Crystal & Space group & System & Method & Theoretical VBM–CBM gap [eV] & measured \\
\hline
Rb2ZnF6 & Fm-3m & - & DFT (r2SCAN) & 0.96 & - \\
GaPH3Cl & Cm & - & r2SCAN+D4 & 3.53 & - \\
LiBiS2 & Fd-3m & - & DFT (r2SCAN) & 2.23 & - \\
AlSCl & Pmn21 & - & hybrid DFT (HSE06) & 4.91 & - \\
GeS & P213 & - & DD-r2SCANH with spin-orbit coupling & 2.63 & GeS (orthorhombic layered, Pnma): band gap 1.69 eV (80 K, optical absorption) \\
LaSiAsO6 & P312 & - & DFT (r2SCAN) & 4.88 & - \\
Si2P4O3F2 & C2 & - & r2SCAN+rVV10 & 1.13 & - \\
Ti3In & Pm-3m & NM calculation & DFT (r2SCAN) & 0.00 & - \\
KBi2O2F3 & I4/mmm & - & DFT (r2SCAN) & 3.91 & - \\
K2PdTe & Cmcm & - & hybrid DFT (HSE06) & 1.48 & - \\